Simulation summary

Q: What does GGA-PBEsol give for Mn6AgAlC2 (P4/mmm, no. 123)?
A: The enthalpy of formation is -0.07 eV/atom.

Task: estimate the GGA-PBE result for YTaO4 (C2/m, no. 12).
Answer: cell volume per atom 15.5 A^3/atom
Measurements on YTaO4 (P2/c) find a volume of 12.25 Å³/atom (diffraction).

Task: estimate the GGA-PBEsol result for AgPb3 (I4/mmm, no. 139).
Answer: cell volume per atom 26.6 A^3/atom

Task: estimate the GGA-PBE result for Ga2NP (P3m1, no. 156) (ε_[11-20] = -0.75%, uniaxial).
Answer: mean transverse strain ε_trans 0.188 %

Q: What does SevenNet-l3i5 (machine-learned potential) give for SnSiO4 (C2, no. 5) (-3% (100) biaxial strain)?
A: The cell volume per atom is 18.2 A^3/atom.

Q: What does GGA-PBEsol give for W3MoO12 (Pmm2, no. 25) (+1.6% (001) biaxial strain)?
A: The largest W–ligand distance in the first coordination shell is 1.918 Å and the strain perpendicular to the (001) plane is -1.320 %.

Task: estimate the HSE06@PBE result for Cd2SSe (P3m1) (+1.5% uniaxial strain along [0001], other dimensions held).
Answer: calculated bandgap energy 1.40 eV

Task: estimate the GGA-PBE result for ZrTa5C6 (P-3m1, no. 164) (under biaxial strain of -3% in the (0001) plane, other dimensions fixed).
Answer: mean nearest-neighbour (NN) spacing 2.202 Å, shortest Ta nearest-neighbour distance 2.185 Å and largest Ta–ligand distance in the first coordination shell 2.208 Å